Zn6NbZr (#38)
functional: r²SCAN+SOC
density of states within about 0.4 eV of the Fermi level: 0.480 states/eV per atom

Ru2InYO7 (#74)
functional: v2-sregTM
remark: not the ground state
density of states within about 0.4 eV of the Fermi level: 0.328 states/eV per atom
spin polarisation near the Fermi level: -71.61 %
largest spin moment on one atom: 1.542 μB

Zn4Au2Sc8MgLi (#10)
functional: r2SCAN meta-GGA
density of states within about 0.4 eV of the Fermi level: 0.751 states/eV per atom

VIr2HfO8 (#21)
functional: r2SCAN meta-GGA
density of states within about 0.4 eV of the Fermi level: 0.443 states/eV per atom

La2CuP2O (C2/m), -1% biaxial strain in the (001) plane
functional: r2SCAN meta-GGA
density of states within about 0.4 eV of the Fermi level: 0.106 states/eV per atom
energy relative to the unstrained cell: 2.892 meV/atom
mean in-plane stress, positive in tension: -2.191 GPa

Co8InSiAl6 (#69)
functional: optPBE-vdW
density of states within about 0.4 eV of the Fermi level: 0.564 states/eV per atom
spin polarisation near the Fermi level: 13.40 %
largest spin moment on one atom: 0.249 μB

epsilon-triiron nitride, +−+− spin arrangement
functional: vdW-DF2
density of states within about 0.4 eV of the Fermi level: 1.428 states/eV per atom
largest spin moment on one atom: 1.919 μB
energy relative to the parallel start: 144.5 meV per Fe atom
experimental value: Fe3N (P6322): ordered moment 2.2 μB (powder, for Fe, 4.2 K, time-of-flight neutron diffraction)

Ir9CrV2 (#123)
functional: DFT (PBEsol)
remark: doubtful: two programs disagree under PBEsol
density of states within about 0.4 eV of the Fermi level: 0.729 states/eV per atom
largest spin moment on one atom: 1.476 μB

Co6Nb7 (#166)
functional: BEEF-vdW
density of states within about 0.4 eV of the Fermi level: 1.101 states/eV per atom

MoW2Ta3 (#65), (100) in-plane biaxial strain of -0.5%
functional: r2SCAN meta-GGA
density of states within about 0.4 eV of the Fermi level: 0.742 states/eV per atom
mean in-plane stress, positive in tension: -1.465 GPa

AgNpCsS3 (#63), (001) in-plane biaxial strain of +2.4%
functional: vdW-DF2
density of states within about 0.4 eV of the Fermi level: 0.584 states/eV per atom
spin polarisation near the Fermi level: 100 %
largest spin moment on one atom: 3.206 μB

NiV5 (#194), shear strain of +1.8% between the [1-100] and [0001] directions
functional: AM05
density of states within about 0.4 eV of the Fermi level: 1.196 states/eV per atom

Pt2HfNbSe8 (#12)
functional: rVV10
density of states within about 0.4 eV of the Fermi level: 0.338 states/eV per atom
shear modulus (Hill average): 25.14 GPa
Young's modulus (Hill average): 62.82 GPa
Poisson's ratio (Hill average): 0.249

Ga2ZnY3 (#139), +3% biaxial (001) strain at constant perpendicular cell length
functional: r2SCAN meta-GGA
density of states within about 0.4 eV of the Fermi level: 0.547 states/eV per atom
energy relative to the unstrained cell: 17.51 meV/atom
mean in-plane stress, positive in tension: 4.104 GPa

magnetite (ferroferric oxide) (#227), shear strain of +3% between the [110] and [001] directions
functional: r2SCAN meta-GGA
remark: doubtful: the cells may be in different spin or electronic states, so their differences needn't come from the stated change
density of states within about 0.4 eV of the Fermi level: 0.372 states/eV per atom
spin polarisation near the Fermi level: -74.00 %
energy relative to the unstrained cell: -1.971 meV/atom

Sn2Ag2Ca3As4 (#164), (0001) in-plane biaxial strain of +1%
functional: HSE06 hybrid DFT
density of states within about 0.4 eV of the Fermi level: 0.088 states/eV per atom